DFT results

- dwornikite (NiSO₄·H₂O): PBE+U bulk modulus 59 GPa; vs experiment: bulk modulus = 63.4 GPa (single crystal, single-crystal XRD in a diamond-anvil cell to 2.3 GPa)